First-principles data

HSE06 gives ZrPt2 (Immm) a mean atomic volume of 17.3 Å³ per atom.

r2SCAN predicts that ZnSnP2 (P-4m2) (at 2 GPa) has a mean atomic volume of 22.0 Å³ per atom.

HSE06 predicts that Cd3SnSe4 (I-42m, #121) (+1% [100] uniaxial strain) has a mean atomic volume of 31.3 Å³ per atom.

r2SCAN predicts that TaNbAsP (Cm) has a mean atomic volume of 16.7 Å³ per atom.

BLYP gives diplatinum silicide (I4/mmm, #139) (+2.4% (100) biaxial strain) a mean atomic volume of 17.0 Å³ per atom. As measured, unstrained Pt2Si (I4/mmm) has a volume of 15.49 Å³/atom (diffraction).

MS1 gives stannite-type Cu2CdSiTe4 a mean atomic volume of 27.6 Å³ per atom.

r2SCAN+D3(BJ) gives TeOF2 (Pca2_1, #29) a mean atomic volume of 16.1 Å³ per atom. As measured, TeOF2 (P21) has a volume of 15.07 Å³/atom (diffraction).

HSE06+D3(BJ) gives Ti3Se2S4 (C2/m, #12) (pressure: 4 GPa) a mean atomic volume of 17.4 Å³ per atom.

MACE-MPA-0 (machine-learned potential) gives Ca2MgN2 (C2/m, #12) a mean atomic volume of 17.4 Å³ per atom.

r2SCAN+rVV10 predicts that PbCu2O2 (I4_1/amd, #141) has a mean atomic volume of 14.7 Å³ per atom. In experiments on PbCu2O2 (C2/c), the volume is 15.08 Å³/atom (diffraction).

SCAN gives beta-PdCu (-1.5% (111) biaxial strain) a mean atomic volume of 12.8 Å³ per atom. Experiment gives unstrained PdCu (Pm-3m) a volume of 13.34 Å³/atom (diffraction).

PET-OMAD-S (machine-learned potential) gives BaSrPd2Al4 (Amm2, #38) a mean atomic volume of 22.8 Å³ per atom.

MACE-MPA-0 (machine-learned potential) predicts that K2TlTaSe4 (I-42m, #121) has a mean atomic volume of 32.7 Å³ per atom.

N12-SX predicts that InSbTe2 (Cm, #8) has a mean atomic volume of 34.1 Å³ per atom.

r2SCAN gives tantalum pentoxide (Cmmm, #65) (+2.4% (100) biaxial strain) a mean atomic volume of 14.2 Å³ per atom. Measurements on unstrained Ta2O5 (Pmmm) find a volume of 12.73 Å³/atom (diffraction).

PET-OMAD-S+D3(BJ) (machine-learned potential) gives cubic boron arsenide (F-43m, #216) (+2% [001] uniaxial strain) a mean atomic volume of 13.4 Å³ per atom. Experiment gives unstrained BAs (F-43m) a volume of 13.63 Å³/atom (diffraction).